1. C4N5S3 [P-1], at 6 GPa: LDA cell volume per atom 10 Å^3/atom [measured: C4N5S3 (P-1) at ambient pressure: volume 14.26 Å³/atom (293 K, diffraction)]
2. BaPd4O8 [R-3m]: GGA-PBEsol (remark: without LO-TO splitting) highest-frequency Γ mode without LO–TO splitting 525 cm^-1
3. Au7Ge [Fm-3m]: r²SCAN+rVV10 ΔEf 0.1 eV per atom
4. Sr3GeH2 [Cmcm]: HSE density 3.654 g cm⁻³, mean nearest-neighbor separation 2.575 angstrom, cell length a 9.424 angstrom, b-axis lattice constant 12.46 angstrom, length of lattice vector c 5.224 angstrom, Ge-site bond length averaged over the 8 nearest neighbours 3.441 angstrom